Simulation summary

compound & space group & case & method & remark & result & measured \\
\hline
V5Ge & Cmmm & - & LDA & doubtful: it includes the strain energy of another functional's geometry & formation energy per atom -0.2 eV/atom & - \\
orthorhombic Cu6Ni5Mn & No. 71 & at a pressure of 6 GPa & MACE-MPA-0 (machine-learned potential) & - & atomic volume 11 Å³/atom & - \\
rhombohedral Rh3Li2NaSe6 & No. 148 & - & PBEsol & - & elastic stiffness coefficient c33 66.64 GPa; elastic stiffness coefficient c44 26.00 GPa; VRH Poisson's ratio 0.279; polycrystalline P-wave velocity 4.108 km s⁻¹; transverse sound velocity vt of the polycrystalline aggregate 2.274 km s⁻¹; Debye temperature from elastic constants 284.8 K & - \\
trigonal AsInPbCl6 & No. 149 & - & SevenNet-0 (machine-learned potential) & - & formation energy per atom -0.9 eV/atom & - \\
trigonal In2Ag2MgSr & No. 164 & (0001) in-plane biaxial strain of +1% & BLYP & - & average DOS within approximately ±0.2 eV of the Fermi level 0.436 states/eV per atom & - \\
rhombohedral Cu2Pd3 & No. 166 & - & EAM (force field) & - & K0 167 GPa & - \\
orthorhombic Cu5Ni6Co & No. 71 & - & PBEsol & - & cell length a 3.508 Å; b 6.963 Å; c 10.55 Å; ρ 9.391 g cm⁻³; ⟨dNN⟩ 2.451 Å & - \\
trigonal Ag3NiBa2Si2 & No. 156 & at a pressure of 4 GPa & HSE06 & - & atomic volume 23 Å³/atom & - \\
cubic PtYb & No. 221 & - & PBEsol & - & atomic volume 19 Å³/atom & PtYb (Pnma): volume = 20.63 Å³/atom (diffraction) \\
Hf2MnRh & P4/mmm & - & PET-OMat-S (machine-learned potential) & - & elastic stiffness coefficient c44 63.99 GPa; VRH Poisson's ratio 0.310; polycrystalline P-wave velocity 4.582 km s⁻¹; transverse sound velocity vt of the polycrystalline aggregate 2.406 km s⁻¹; Debye temperature from elastic constants 314.9 K & - \\
orthorhombic CoY & No. 63 & - & r2SCAN & - & cell length a 4.103 Å; b 10.14 Å; c 3.854 Å; ρ 6.125 g cm⁻³; ⟨dNN⟩ 2.535 Å; shortest bond length from Y to its first coordination sphere 2.866 Å & a = 4.106, b = 10.358, c = 3.906 Å (single-crystal and powder diffraction, on the paper's own axes) \\
n-butane (C4H10) & - & - & HSE06+BSE & - & binding energy of the first direct exciton 1.884 eV; E_opt (first bright exciton) 7.258 eV; refractive index at λ = 589 nm from the Bethe–Salpeter equation 1.602 & - \\
rhombohedral HfFeF6 & No. 148 & - & MACE-MPA-0 (machine-learned potential) & - & Hill shear modulus 15.58 GPa; E_VRH 40.39 GPa; VRH Poisson's ratio 0.296; polycrystalline P-wave velocity 3.602 km s⁻¹; transverse sound velocity vt of the polycrystalline aggregate 1.938 km s⁻¹; Debye temperature from elastic constants 248.5 K & - \\
orthorhombic CoIr2Mo & No. 40 & [100] axis strained uniaxially by +2% & r2SCAN & - & total magnetic moment per atom 0.3 Bohr magnetons per atom & - \\
NbO2 & C2/m & - & HSE06 & doubtful & computed smallest direct gap 0.837 eV & - \\
rhombohedral Al2Co5V & No. 166 & - & PBEsol & doubtful & atomic volume 11 Å³/atom & - \\
orthorhombic cadmium orthogermanate (Cd2GeO4) & No. 55 & cell parameters taken from Cd2SnO4 & PBEsol & - & Hill shear modulus 36.54 GPa; E_VRH 97.56 GPa; VRH Poisson's ratio 0.335; polycrystalline P-wave velocity 4.678 km s⁻¹; transverse sound velocity vt of the polycrystalline aggregate 2.330 km s⁻¹; Debye temperature from elastic constants 333.3 K & - \\
hexagonal manganese silicon nitride (MnSiN2) & No. 194 & - & LDA & not the ground state; doubtful: it includes the strain energy of another functional's geometry & formation energy per atom -0.4 eV/atom & - \\
orthorhombic beryllium silicon nitride & No. 33 & (010) in-plane biaxial strain of -1% & PBEsol & - & conduction-band effective mass 0.47 m_0 & - \\
tetragonal AuEuTeF & No. 129 & - & HSE06 & doubtful & computed bandgap 1.2 eV & - \\
anti-CdI2-type dititanium monoxide & - & - & r²SCAN+rVV10 & - & formation energy per atom -2.1 eV/atom & - \\
tetragonal InCuPd2 & No. 123 & - & PBEsol & - & atomic volume 15 Å³/atom & - \\
MnTe & P63/mmc & +2% biaxial strain in the (0001) plane & PBEsol & - & lattice strain Δd/d0 of the (0001) planes -1.702 % & - \\
cubic VCsCl6 & No. 216 & - & MS-B86bl & - & atomic volume 43 Å³/atom & - \\
cubic CoSr2PO6 & No. 225 & - & PBEsol & without LO-TO splitting & highest-frequency Γ mode without LO–TO splitting 762 cm-1 & - \\
rhombohedral Zn4PbTe5 & No. 166 & at a pressure of 3 GPa & PBEsol & - & atomic volume 23 Å³/atom & - \\
cubic InFeMn6O2 & No. 225 & - & MS-B86bl & - & atomic volume 13 Å³/atom & - \\
CO2 & P42/mnm & at 1 GPa & DD-r²SCANH & - & computed bandgap 11.6 eV & - \\
TiNi2In & P4/mmm & - & BEEF-vdW & - & atomic volume 15 Å³/atom & - \\
MnIr3Al2 & P-3m1 & spins parallel & LDA & - & total magnetic moment per atom 0.7 Bohr magnetons per atom & - \\
hexagonal Sb3Se3O & No. 176 & - & HSE06 & - & computed bandgap 0.0 eV & - \\
trigonal HfCr4Se8 & No. 164 & - & r2SCAN & - & average DOS within approximately ±0.4 eV of the Fermi level 0.283 states/eV per atom; spin polarization near the Fermi level 57.86 %; largest local magnetic moment (spin contribution) 3.044 μB & - \\